{"formula": "orthorhombic Pt₂FeB", "sg": "Pnma", "xc": "r2SCAN", "net spin moment [μB per atom]": 0.77}
{"formula": "tetragonal PtCoTi₄", "sg": "P4/mmm", "xc": "LDA", "net spin moment [μB per atom]": 0.00}
{"formula": "hexagonal Mn₂Ge", "sg": "P6₃/mmc", "case": "+2.25% biaxial strain parallel to (0001)", "xc": "optPBE-vdW", "net spin moment [μB per atom]": 1.41}
{"formula": "tetragonal VO₂", "sg": "I4₁/a", "case": "lattice parameters set to NbO₂ values", "xc": "HSE06", "net spin moment [μB per atom]": 0.33}
{"formula": "L10 MnPt", "case": "+3% biaxial strain parallel to (100)", "xc": "MS-PBEl", "net spin moment [μB per atom]": 0.00}
{"formula": "V2SSe3", "sg": "Pmm2", "xc": "HSEsol", "net spin moment [μB per atom]": 0.33}
{"formula": "tetragonal UAsTe", "sg": "P4/nmm", "experiment": "UAsTe (I4/mmm): saturation moment per atom = 0.43 μB (magnetization)", "xc": "PBEsol", "net spin moment [μB per atom]": 0.74}
{"formula": "trigonal GaCo₃Mn₂", "sg": "P-3m1", "xc": "PBEsol+SOC", "net spin moment [μB per atom]": 1.33}